chalcopyrite copper aluminum ditelluride, +1.5% biaxial strain in the (001) plane by r2SCAN => volume 27.7 Å³ per atom
fct PtCo, -2.25% biaxial strain in the (001) plane by HSE03 => calculated band gap 0.00 eV [measured: unstrained PtCo (phase not stated): band gap 0 eV (metallic, no gap)]
C2H8ClN [C2/m] by PET-MAD-S 1.6+D3(BJ) (machine-learned potential) => volume 9.4 Å³ per atom
GaLiNa2F6 [Fm-3m] by PBEsol => volume 11.4 Å³ per atom
β-vanadium pentoxide [P2_1/m], +1% uniaxial strain along [010] by HSE06+D3(BJ) => calculated smallest direct gap 3.111 eV [measured: unstrained V2O5 (Pmmn): smallest direct gap 2.3 eV (powder, diffuse reflectance)]
GaScO3 [R-3] by PBEsol => calculated smallest direct gap 4.210 eV
CoTiRhSe4 [Cm] by r2SCAN => volume 18.7 Å³ per atom
ordered Hg0.75Cd0.25S [Amm2] by SOGGA11 => calculated smallest direct gap 0.700 eV